First-principles data

NaScBi2O6 (sodium scandium bismuth oxide) (R3) by BLYP => volume 15.1 Å³ per atom
zincblende BP by DD-PBE0 => calculated band gap 1.86 eV; vs lab value: band gap 2.0 eV (zinc blende)
SrNiGe3 (strontium nickel germanide) (I4mm) by N12 => formation energy -0.49 eV per atom
Zr-Fe-Al compound Zr2Fe2Al (C2/m) by DFT (r2SCAN) => lattice constant a 8.670 Å, lattice constant b 5.160 Å, lattice constant c 4.082 Å, density 6.619 g/cm³, mean distance to the nearest neighbour 2.425 Å, mean distance from Al to its 4 nearest neighbours 2.548 Å
Ba-Y-Pd-Ga compound BaYPd2Ga2 (P-3m1) by hybrid DFT (HSE06) => calculated band gap 0.00 eV
WMoBaK2O8 (R3m) by WC => volume 16.8 Å³ per atom
Ta-Nb-W compound Ta2Nb3W (Cm) by hybrid DFT (HSE06) => bulk modulus 206 GPa
CsRbHgTe (cesium rubidium mercury telluride) (F-43m) by DFT (r2SCAN) => formation energy -0.91 eV per atom
2H delafossite CuYO2, under uniaxial strain of -1.6% in the [0001] direction by MS-B86bl => energy relative to the unstrained cell 3.657 meV/atom, uniaxial stress, positive in tension -3.025 GPa
LuSc3O6 (lutetium scandium oxide) (R-3) by PBEsol0+SOC => calculated band gap 6.60 eV
B2NAs (I-42d), at the lattice parameters of B2NP by DSH => calculated smallest direct gap 3.258 eV
SnAs (tin arsenide) (P63/mmc) by DFT (PBEsol) => density 6.769 g/cm³, mean distance to the nearest neighbour 2.879 Å, lattice constant a 3.956 Å, lattice constant c 7.010 Å, mean distance from the Sn site to its 6 nearest neighbours 2.879 Å
KAuCl2 (potassium gold chloride) (P63/mmc) by AM05 => calculated smallest direct gap 3.667 eV
SnZnCuAgSe4 (I-4) by DFT (r2SCAN) => lowest optical phonon at the zone centre (negative if imaginary) 41.14 cm⁻¹, mean lattice thermal conductivity at 300 K 2.446 W/(m K), lattice thermal conductivity across the c axis at 300 K 2.447 W/(m K), lattice thermal conductivity along the c axis at 300 K 2.444 W/(m K), mean lattice thermal conductivity at 300 K with a single isotope of each element 2.460 W/(m K)
Bi2O2Se (I4/mmm), under uniaxial strain of -0.5% in the [100] direction by PET-OMat-S (machine-learned potential) => volume 19.0 Å³ per atom; vs lab value: unstrained Bi2O2Se (I4/mmm): volume 18.49 Å³/atom (diffraction)
Nb-Cu-Ag compound Nb6Cu3Ag (Amm2) by rev-vdW-DF2 => density of states within about 0.2 eV of the Fermi level 0.625 states/eV per atom
LiAgPb2I6 (lithium silver lead iodide) (R3), P = 4 GPa by DSH => calculated smallest direct gap 3.609 eV
Al-Au-Sn compound Al3Au4Sn (Im-3m) by DFT (r2SCAN) => density 11.48 g/cm³, mean distance to the nearest neighbour 2.852 Å, lattice constant a 6.587 Å, mean distance from the Al site to its 8 nearest neighbours 2.852 Å
Sc2Ag2SSe3 (C2) by HISS => shear modulus (Hill average) 10.14 GPa, Young's modulus (Hill average) 28.53 GPa, highest zone-centre vibration of the computed cell 351.5 cm⁻¹, Poisson's ratio (Hill average) 0.407, longitudinal speed of sound in a polycrystal 3.823 km/s, transverse speed of sound in a polycrystal 1.513 km/s
TaW7 (P4/mmm) by GFN1-xTB (tight binding) (remark: without LO-TO splitting) => highest zone-center phonon 251 cm⁻¹
Mg-Ru-Ga compound MgRuGa (Pmmm), +1.6% isotropic strain within the (100) plane by SG4 => density of states within about 0.2 eV of the Fermi level 0.680 states/eV per atom, mean Fermi velocity 4.165 10⁵ m/s, energy relative to the unstrained cell 3.806 meV/atom, mean in-plane stress, positive in tension 1.965 GPa
SrTiO3 (strontium titanium oxide) (R-3), -1.5% isotropic strain within the (10-10) plane by vdW-DF-cx => volume 12.9 Å³ per atom; vs lab value: unstrained SrTiO3 (Pm-3m): volume 11.91 Å³/atom (diffraction)
Ga2B3As3Sb2 (Imm2) by DFT (PBEsol) => volume 18.7 Å³ per atom
TaGe2 (tantalum germanide) (I4/mcm) by PET-OMat-S (machine-learned potential) => formation energy 0.01 eV per atom